First-principles data

Calculations on S (space group P3121) with HSE06 yield a calculated band gap Eg of 2.97 eV. As measured, S (Fddd) has a band gap of 2.6 eV (300 K).
Calculations on NaMgAs (space group P63/mmc, #194) with GW (G0W0@PBEsol) yield a calculated band gap Eg of 1.11 eV.
With PBE+D3(BJ), we obtain for Hf3Ta2S2Se8 (space group Cm, #8) a density of states within about 0.4 eV of the Fermi energy of 0.318 states/eV per atom.
Calculations on a 2D sheet of GeO (germanium monoxide) with HSE03 yield an E_vac − E_CBM of 3.07 eV.
With MACE-MPA-0 (machine-learned potential), we obtain for BaSrTi2O6 (space group Pm) a formation energy per atom of -3.26 eV/atom.
With rev-vdW-DF2, we obtain for RuO4 (ruthenium tetroxide) (space group C2/c, #15) ((100)-plane biaxial strain: +1.5%) a V/N of 15.6 A^3/atom.
Calculations on MgZn3O4 (space group Pmm2, #25) (-0.8% uniaxial deformation along [100]) with HSE06 yield a calculated smallest direct gap of 2.821 eV. Experimentally, MgZn3O4 (alloy, P63mc) has a band gap of 3.83 eV (film, optical absorption).
With PBEsol, we obtain for Cu6AlGa (space group Pmm2, #25) a maximum first-shell bond length around copper of 2.589 Å.
With PBE, we obtain for LuNi4As2 (space group P42/mnm, #136) a length of lattice vector a of 7.167 Å and a unit cell dimension c of 3.769 Å.
Calculations on YTaO4 (yttrium tantalate) (space group Cmmm, #65) with WC yield a V/N of 13.1 A^3/atom. In experiments on YTaO4 (P2/c), the volume is 12.25 Å³/atom (diffraction).
With LDA, we obtain for NbS2Cl2 (space group C2/m, #12) (-1.6% uniaxial deformation along [100]) (remark: doubtful) a me* of 0.71 mₑ.
With PBE, we obtain for Mn3Au3O8 (space group R32, #155) a total magnetic moment per atom of 0.78 μB/atom.
With r²SCAN+D3(BJ), we obtain for romarchite (tin monoxide) ((001)-plane biaxial strain: -2%) (remark: doubtful) an energy relative to the unstrained structure of 9.121 meV per atom.
With r²SCAN+D3(BJ), we obtain for Hf2ZrSe4Te2 (space group P3m1, #156) ((0001)-plane biaxial strain: +1%) an out-of-plane strain ε⊥ for the (0001) orientation of -0.508 %.
Calculations on PbZr3O4F6 (space group Fm-3m, #225) (at a pressure of 12 GPa) with PBEsol yield a mh* (harmonic average over directions) of 0.808 mₑ.
With PET-OMat-S (machine-learned potential), we obtain for Zr3CN2 (space group Immm) a V/N of 12.4 A^3/atom.